DFT results

| compound | space group | system | method | remark | calculated band-gap energy [eV] | experiment |
|---|---|---|---|---|---|---|
| BiCaK | P4/nmm | - | AM05 | - | 0.89 | - |
| Nb3Al3Si2C4 | P-3m1 | - | HSE06 hybrid DFT | - | 0.00 | - |
| La₂PBr₂ | C2/m | - | HSE06+D3(BJ) | - | 0.00 | - |
| ZrLaSbO₆ | P312 | - | mTASK | - | 5.16 | - |
| Li₂RbSb | R3̄m | - | HSE06 hybrid DFT | - | 1.09 | - |
| ordered Rb₀.₅K₀.₅CaP | P4mm | - | evGW0@PBEsol | - | 2.52 | - |
| ReGe | P2₁3 | - | HSEsol | - | 0.00 | - |
| ordered Hf₀.₅Ti₀.₅SnC₂ | P3m1 | - | HSE06 hybrid DFT | - | 1.79 | - |
| InGa2P3 | I-4m2 | +1.2% biaxial strain in the (001) plane | MS2 | - | 1.60 | - |
| D022 Pd₃Ta | I4/mmm | ε_biax = +1.5% in the (001) plane | r2SCAN meta-GGA | - | 0.00 | - |
| AlGa₂BP₄ | Amm2 | -4.5% uniaxial deformation along [010] | HSE06 hybrid DFT | - | 1.32 | - |
| CdZn₂BeS₄ | P4̄2m | cell parameters taken from BeZn₂CdSe₄ | GW (G0W0 from r2SCAN) | - | 2.98 | - |
| Cs3Bi3SeS5 | Cm | - | HSE06 hybrid DFT | - | 1.78 | - |
| Ga₂Ir | Immm | - | MS-B86bl | - | 0.00 | - |
| Al₂CTe | P4̄m2 | - | mBEEF | - | 0.00 | - |
| TlScTe₃ | Cmc2₁ | cell parameters taken from ScInTe₃ | HSE06+D3(BJ) | - | 0.33 | - |
| Al₃PSb₂ | Imm2 | ε_biax = +4.5% in the (001) plane | DD-r2SCANH | - | 1.34 | - |
| RuCoNbSi₂ | I4̄m2 | cell parameters taken from NbCoNiSi₂ | TM | - | 0.00 | - |
| ordered In₀.₂Ga₀.₆Al₀.₂N | R3m | ε_biax = -1.6% in the (0001) plane | HISS | - | 2.82 | - |
| B₄P₃N | Imm2 | - | r2SCAN+rVV10 | - | 0.51 | - |
| Al₂AgNaS₄ | I4̄ | - | r2SCAN meta-GGA | - | 2.93 | - |
| cotunnite HfO2 | Pnma | -2.4% biaxial strain in the (001) plane | evGW0@r2SCAN | - | 4.92 | unstrained HfO2 (phase not stated): band gap 5.6 eV |
| Ga₂CaSiP₂N₂ | Fmm2 | - | HSE06 hybrid DFT | - | 0.44 | - |
| NiNdSi₃ | I4mm | - | HSE06 hybrid DFT | - | 0.00 | - |
| Cs₃TeO₄F | P4̄3m | - | HSE06 hybrid DFT | - | 5.11 | - |
| Cd5Se3Te2 | Imm2 | +1.6% biaxial strain in the (010) plane, other dimensions held | DD-r2SCANH+SOC | - | 1.36 | CdSe0.6Te0.4 (hexagonal, P63mc): band gap 1.55 eV (film, optical absorption) |
| Al₅CuMo₂ | P4/mmm | - | r2SCAN meta-GGA | - | 0.00 | - |
| mercury oxide | P3₂21 | +0.8% uniaxial deformation along [0001] | HSE06+D3 | doubtful: two programs disagree under rVV10 | 2.69 | unstrained HgO (Pnma): band gap 2.2 eV |
| Ag2PbGeCl6 | R3 | - | r2SCAN+rVV10 | - | 3.30 | - |
| tetragonal tungstic oxide | P4/ncc | ε_biax = -1% in the (001) plane | HSE06 hybrid DFT | - | 2.32 | WO3 (P21/c): band gap 2.6 eV (n-type) |
| ordered Mg₀.₅Zn₀.₅O | P4/nmm | - | DD-RSH-CAM | - | 5.38 | Mg0.5Zn0.5O (alloy): band gap 4.5 eV (film) |
| Be₂BaSb₂ | I4/mmm | - | HSE06 hybrid DFT | doubtful | 0.21 | - |